Computed values

1. Ce2RuFeSi2 (space group P-4m2, No. 115): PET-OMat-S (machine-learned potential) lowest optical phonon at the zone centre (negative if imaginary) 88.56 cm⁻¹
2. 1T-TiSSe (space group P3m1): rev-vdW-DF2 lowest optical phonon at the zone centre (negative if imaginary) 124.6 cm⁻¹
3. Ba3ZrPb2O9 (space group P-3m1): SevenNet-0+D3(BJ) (machine-learned potential) lowest optical phonon at the zone centre (negative if imaginary) -80.61 cm⁻¹
4. SnSb2O6 (space group R3, No. 146): PBE+D3(BJ) lowest optical phonon at the zone centre (negative if imaginary) 99.44 cm⁻¹
5. Na2BiVO6 (space group R3): MACE-MPA-0 (machine-learned potential) lowest optical phonon at the zone centre (negative if imaginary) 102.0 cm⁻¹
6. LiZnSn2 (space group P-3m1, No. 164): DFT-PBEsol lowest optical phonon at the zone centre (negative if imaginary) 80.33 cm⁻¹
7. B2 CoGa (space group Pm-3m), +1.6% uniaxial strain along [111]: DFT-PBE lowest optical phonon at the zone centre (negative if imaginary) 209.7 cm⁻¹
8. HfTiN2 (space group P-6m2, No. 187): PET-OMAD-S (machine-learned potential) lowest optical phonon at the zone centre (negative if imaginary) 184.3 cm⁻¹
9. SC16 AlAs: DFT-PBEsol lowest optical phonon at the zone centre (negative if imaginary) 80.52 cm⁻¹
10. Mg2SnSiO6 (space group Cm): MACE-MPA-0+D3(BJ) (machine-learned potential) lowest optical phonon at the zone centre (negative if imaginary) -44.66 cm⁻¹
11. SnSi3C2Ge2 (space group Pm, No. 6): PET-MAD-S 1.6 (machine-learned potential) lowest optical phonon at the zone centre (negative if imaginary) 67.52 cm⁻¹
12. Sr2CaO3 (space group P-3m1, No. 164), -1.2% biaxial strain in the (0001) plane: SevenNet-0 (machine-learned potential) lowest optical phonon at the zone centre (negative if imaginary) 92.62 cm⁻¹
13. hcp Cu, +3% uniaxial strain along [11-20]: DFT (LDA) lowest optical phonon at the zone centre (negative if imaginary) 107.5 cm⁻¹
14. CrF2 (space group P21/c, No. 14), +1.2% biaxial strain in the (100) plane: CHGNet 0.3.0+D3(BJ) (machine-learned potential) lowest optical phonon at the zone centre (negative if imaginary) 53.46 cm⁻¹
15. GaSe, sheet, +3% uniaxial strain in its plane, at right angles to a shortest lattice vector: MACE-MPA-0 (machine-learned potential) lowest optical phonon at the zone centre (negative if imaginary) 55.49 cm⁻¹
16. Sc2Se2Te (space group R3m, No. 160): MACE-MPA-0+D3(BJ) (machine-learned potential) lowest optical phonon at the zone centre (negative if imaginary) 62.74 cm⁻¹
17. CdHgS2 (space group P3m1, No. 156): DFT-PBE lowest optical phonon at the zone centre (negative if imaginary) 32.81 cm⁻¹
18. In7AlN8 (space group Pm): PET-OMAD-S (machine-learned potential) lowest optical phonon at the zone centre (negative if imaginary) 63.39 cm⁻¹
19. In3GaTe4 (space group I-42m, No. 121): PET-MAD-S 1.6 (machine-learned potential) lowest optical phonon at the zone centre (negative if imaginary) -32.50 cm⁻¹
20. IrMoO5 (space group Pmma, No. 51): PET-MAD-S 1.6 (machine-learned potential) lowest optical phonon at the zone centre (negative if imaginary) 69.58 cm⁻¹
21. Al2PAs (space group P-4m2, No. 115): PET-OMAD-S (machine-learned potential) lowest optical phonon at the zone centre (negative if imaginary) 109.2 cm⁻¹
22. Pb2HfTiO6 (space group Pmm2, No. 25): DFT-PBE lowest optical phonon at the zone centre (negative if imaginary) -45.45 cm⁻¹, mean electronic relative permittivity 6.291
23. Sn2PbSeTe2 (space group P3m1, No. 156): SevenNet-0 (machine-learned potential) lowest optical phonon at the zone centre (negative if imaginary) 11.56 cm⁻¹
24. TaNbC2 (space group P-6m2), +1.6% biaxial strain in the (0001) plane: SevenNet-l3i5 (machine-learned potential) lowest optical phonon at the zone centre (negative if imaginary) 141.0 cm⁻¹
25. GaI3O9 (space group P63), on the lattice of AlI3O9: DFT-PBEsol lowest optical phonon at the zone centre (negative if imaginary) 71.07 cm⁻¹, mean electronic relative permittivity 4.777, long-wavelength refractive index (mean over directions) 2.186, birefringence (extraordinary less ordinary index) -0.079
26. CaCN2 (space group R-3m, No. 166): DFT-r2SCAN lowest optical phonon at the zone centre (negative if imaginary) 251.8 cm⁻¹
27. ZrGeO4 (space group P2/c, No. 13): DFT-PBE lowest optical phonon at the zone centre (negative if imaginary) 114.5 cm⁻¹
28. SnCO4 (space group P2, No. 3): SevenNet-0 (machine-learned potential) lowest optical phonon at the zone centre (negative if imaginary) 30.42 cm⁻¹
29. wurtzite BeTe (space group P63mc), -1.2% biaxial strain in the (0001) plane: DFT-PBE lowest optical phonon at the zone centre (negative if imaginary) 67.78 cm⁻¹, mean electronic relative permittivity 7.411 [lab value: unstrained BeTe (F-43m): electronic permittivity = 6.9]
30. Cd2Mn2SeTe3 (space group Cm): SevenNet-0+D3(BJ) (machine-learned potential) lowest optical phonon at the zone centre (negative if imaginary) 28.23 cm⁻¹
31. Ti4CN3 (space group Pm-3m, No. 221): GFN1-xTB (tight binding) lowest optical phonon at the zone centre (negative if imaginary) 210.2 cm⁻¹
32. Pb2MgSe2Te (space group P-3m1, No. 164), +1.6% uniaxial strain along [0001]: PET-MAD-S 1.6 (machine-learned potential) lowest optical phonon at the zone centre (negative if imaginary) 45.30 cm⁻¹